Calculated properties

Formula & Space group & System & Theory & Remark & Result \\
\hline
rocksalt yttrium monoselenide & - & - & r2SCAN+rVV10 & - & magnetic moment 0.0 Bohr magnetons per atom \\
Ti2MoC2 & C2/m & (010) surface & r²SCAN & - & γ$_{surf}$ 1.9 J/m^2 \\
Sc$_{16}$O$_{15}$ & R$\bar{3}$m & - & r²SCAN & - & mean atomic volume 11 A^3/atom \\
Zn$_{2}$InBi$_{5}$ & Cm & - & r2SCAN+rVV10 & - & D$_{calc}$ 9.34 g/cm3; cohesive energy (E$_{coh}$) 2.24 eV atom⁻¹; total DOS at the Fermi energy 0.38 per eV per atom \\
Y$_{3}$TaN$_{4}$ & Cmmm & helium interstitial defect & r²SCAN & - & ΔM$_{tot}$ of the cell on adding one He atom 0.00 Bohr magnetons \\
Na$_{7}$LiSr$_{8}$Mn$_{8}$H$_{48}$ & Cm & (01$\bar{1}$) surface & r²SCAN & may be polar & γ$_{surf}$ 0.4 J/m^2 \\
ZrPtGa & P$\bar{6}$2c & (11$\bar{2}$2) surface & r²SCAN & - & E$_{ads}$(H) from r2SCAN -0.83 eV; E$_{ads}$(S) from r2SCAN -2.765 eV; hydrogen adsorption energy minus sulfur adsorption energy with the r2SCAN meta-GGA functional 1.94 eV \\
corundum (alumina) & - & - & DD-RSH-CAM & - & computed DD-RSH-CAM minimum direct gap minus fundamental gap 0.00 eV \\
Ba8Ta7TcO16N8 & P4mm & - & r²SCAN & - & mean atomic volume 14 A^3/atom \\
Fe$_{5}$Ir$_{7}$ & Cmmm & (041) surface & r²SCAN & - & γ$_{surf}$ 2.5 J/m^2 \\
Sn$_{24}$O$_{44}$(CO$_{4}$) & P$\bar{4}$ & without spin polarization & r²SCAN & - & mean atomic volume 12 A^3/atom \\
Nd2Nb3Si4 & P21/c & (100) surface & r²SCAN & - & E$_{vac}$ − E$_{F}$ 3.9 eV \\
SrRuO$_{4}$ & I4$_{1}$/a & - & r2SCAN, Reuss's bound at 300 K & - & r2SCAN Reuss-averaged bulk modulus at 300 K 69.1 GPa \\
Ca$_{3}$Ag$_{2}$Cl$_{8}$ & R$\bar{3}$m & - & PBEsol ΔSCF, scaled to measurement & in a strongly distorted host & position of the lowest-energy 4f-5d absorption band of trivalent cerium 3.48 eV; Ce³⁺ 5d–4f emission energy 3.21 eV \\
Ca$_{6}$Ag$_{2}$Hg & Immm & (100) surface & r²SCAN & - & γ$_{surf}$ 0.6 J/m^2 \\
Ti$_{2}$FePd$_{9}$ & P4/mmm & - & r²SCAN & - & compression modulus 192 GPa \\